Calculated properties

PBEsol run on wurtzite AlSb (remark: without LO-TO splitting) finished: maximum zone-center phonon frequency (no LO-TO splitting) = 319 cm-1 [experimental value: AlSb (F-43m): highest zone-centre phonon = 319 cm⁻¹ (infrared reststrahlen reflectivity)]